ordered Mg0.5Zn0.5O (R-3m) was studied in PBE+D3, where its volume per atom equals 10 Å³/atom.
Within PET-OMat-S (machine-learned potential), N-phase NaNbO3 (+1.6% equibiaxial strain in (0001)) is found to have a volume per atom of 13 Å³/atom. In the lab, unstrained NaNbO3 (R3c) shows a volume of 11.93 Å³/atom (84 K, diffraction).
Within GGA-PBEsol, BaNi2GeAs (C2/m) (+2% axial strain in the [010] direction) is found to have a volume per atom of 20 Å³/atom.
TlBiTe2 (R-3m) was studied in r²SCAN, where its volume per atom equals 36 Å³/atom.
Within DFT-LDA, ReSSe (P-6m2) is found to have a volume per atom of 17 Å³/atom.
MnP-type MoAs (Pnma) was studied in GGA-PBE, where its volume per atom equals 16 Å³/atom.
Within SCAN, D022 TaAl3 (at 4 GPa) is found to have a volume per atom of 15 Å³/atom. Measurements on TaAl3 (I4/mmm) at ambient pressure find a volume of 15.75 Å³/atom (293 K, diffraction).
Within PET-OMat-S (machine-learned potential), Fe3CoPt4Ni4 (Pmm2) is found to have a volume per atom of 13 Å³/atom.
Within SevenNet-l3i5 (machine-learned potential), InAl2N3 (P63mc) is found to have a volume per atom of 12 Å³/atom.
Within PET-OMat-S (machine-learned potential), MgScGaSnN4 (Pm) is found to have a volume per atom of 14 Å³/atom.
Within PBE+U, Ni3Fe2GeO8 (P6_3mc) is found to have a volume per atom of 11 Å³/atom.
Pd2Sn (P63/mmc) (at 10 GPa) was studied in GGA-PBEsol, where its volume per atom equals 16 Å³/atom.
ordered In0.6Ga0.4As0.2Sb0.8 (R3m) was studied in PET-OMAD-S (machine-learned potential), where its volume per atom equals 31 Å³/atom.
Within rev-vdW-DF2, HgPNI2 (Amm2) is found to have a volume per atom of 31 Å³/atom.
Within SevenNet-0 (machine-learned potential), In3PSb2 (I4/mmm) is found to have a volume per atom of 27 Å³/atom.
InTe (Fm-3m) (at 1 GPa) was studied in PBE+D3, where its volume per atom equals 30 Å³/atom. In experiments on InTe (Fm-3m) at ambient pressure, the volume is 29.22 Å³/atom (diffraction).